We ran r2SCAN+D3(BJ) on an arsenic-for-selenium substitution (AsSe) (next to 3 Mo) in Mo3Se6Te2Ti (Imm2) (substituted fraction x = 1/12) and found that its a-axis lattice constant is 3.405 Å, its cell parameter along the b axis is 26.10 Å, its cell length c is 5.923 Å, its ⟨d_NN⟩ (dopant site, 3-fold coordination) is 2.509 Å and its relative change in volume per atom is -0.406 %.
We ran SevenNet-l3i5 (machine-learned potential) on ordered Sr0.5Ca0.5Se1.5S0.5 (Aem2) and found that its bulk modulus B is 41 GPa.
When an IrPdRh(0001) slab (P-3m1) (13.3 Å slab) is calculated with DFT-HSE06, the computed band-gap energy is 0.00 eV.
We ran r2SCAN+rVV10 on a F6KMnV(11-20) slab (P312) (8.2 Å slab) (remark: doubtful: it includes the strain energy of another functional's geometry) and found that its surface formation energy is 0.55 J/m2.
We ran SCAN+rVV10 on a lead-for-indium substitution (PbIn) (site 3 of 3) in Au2In3Sb (P-4m2) (16.7% Pb-doped) and found that its electronic DOS in a window of about ±0.4 eV centered on the Fermi energy is 0.332 states/eV per atom.
We ran rVV10 on a sheet of Ge4SSe2Te (Pm) (2 layers) (remark: doubtful) and found that its ionization potential (IP) is 4.65 eV.
We ran BLYP on a (110) film of TiRh8 (about 11 Å thick ({100} on the underlying cubic axes), with Ru for the outermost Rh) and found that its electronic DOS in a window of about ±0.2 eV centered on the Fermi energy is 1.379 states/eV per atom.
When a nanosheet of zinc metastannate (ZnSnO3) (R3m) (1L) is calculated with SevenNet-0+D3(BJ) (machine-learned potential), the formation energy from the elements is -1.44 eV/atom.
When a RhY6Zn5(010) slab (Cmmm) (14.8 Å slab) is calculated with DFT-HSE06, the electronic DOS in a window of about ±0.2 eV centered on the Fermi energy is 0.576 states/eV per atom.
When Co2Ni6Pd (C2/m) is calculated with DFT (LDA) (remark: doubtful: it includes the strain energy of another functional's geometry), the formation energy from the elements is 0.04 eV/atom.
When Cl2PtTe (P-1) is calculated with N12-SX, the computed band-gap energy is 1.81 eV.
When 3R-TaSe2 (R3m) is calculated with r2SCAN-L, the electronic DOS in a window of about ±0.4 eV centered on the Fermi energy is 0.651 states/eV per atom.
When Bi substituting for Pb (site 1 of 2) in Pb2ZrNbO6 (R3m) (1 in 8) is calculated with BEEF-vdW (remark: doubtful: it includes the strain energy of another functional's geometry), the ΔE_sub is 1.23 eV.
When a neutral phosphorus vacancy (VP) (site 1 of 4) in phosphorus (P) (Amm2) (cell size N_atoms = 24) is calculated with TASK, the computed maximum bandgap in the neighbourhood of the Fermi energy is 1.729 eV and the computed gap between the highest occupied and lowest unoccupied levels is 0.000 eV. In experiments on undoped P (black phosphorus), the band gap is 0.3 eV (layered).
When Zn substituting for Cu in MgCu2F8 (I422) (1 in 8) is calculated with r2SCAN+D3(BJ) (remark: doubtful), the computed maximum bandgap in the neighbourhood of the Fermi energy is 1.009 eV.
We ran DFT-r2SCAN on CoO6PtSr2 (I4/m) (remark: doubtful: it relaxed to a cell whose proportions differ from the given one's by over 8%) and found that its computed band-gap energy is 0.00 eV.
We ran r2SCAN+SOC on a Cu2Nb(100) slab (I4/mmm) (5.4 Å slab) and found that its work function is 4.31 eV.
We ran PET-OMat-S (machine-learned potential) on AlC2V4Zn (P-6m2) and found that its lowest zone-center optical phonon frequency (negative if imaginary) is 94.25 cm⁻¹.
When LaPtSn (P31m) is calculated with DFT-r2SCAN, the electronic DOS in a window of about ±0.4 eV centered on the Fermi energy is 0.359 states/eV per atom.
We ran DFT-r2SCAN on Ba2Br2CP2 (C2/m) and found that its formation energy from the elements is -1.37 eV/atom.
We ran r2SCAN+rVV10 on Bi substituting for Te (site 6 of 7) in W2Mo2STe7 (P1) (1 in 14) (remark: doubtful: the moment doesn't fit the electron count, so bands are partly filled on this k-mesh) and found that its net magnetic moment of the simulation cell (spin only) is 0.559 Bohr magnetons and its highest spin moment of any atom is 0.118 Bohr magnetons.
We ran r2SCAN+rVV10 on the (11-20) surface of CaMg2AsSb (P3m1) (13.5 Å film) and found that its electron affinity is 3.03 eV.
We ran DFT-HSE06 on a tungsten-for-niobium substitution (WNb) (16-fold site) in Be3Nb (R-3m) (substituted fraction x = 1/12) (remark: doubtful: the average over energy may be far from the value at the Fermi level itself, and can even change the other way) and found that its electronic DOS in a window of about ±0.4 eV centered on the Fermi energy is 0.214 states/eV per atom.
We ran r2SCAN+rVV10 on a rhodium-for-zinc substitution (RhZn) in sphalerite zinc telluride (substituted fraction x = 1/16) and found that its computed maximum bandgap in the neighbourhood of the Fermi energy is 0.745 eV and its computed gap between the highest occupied and lowest unoccupied levels is 0.486 eV. In experiments on undoped ZnTe (F-43m), the band gap is 2.39 eV (2 K).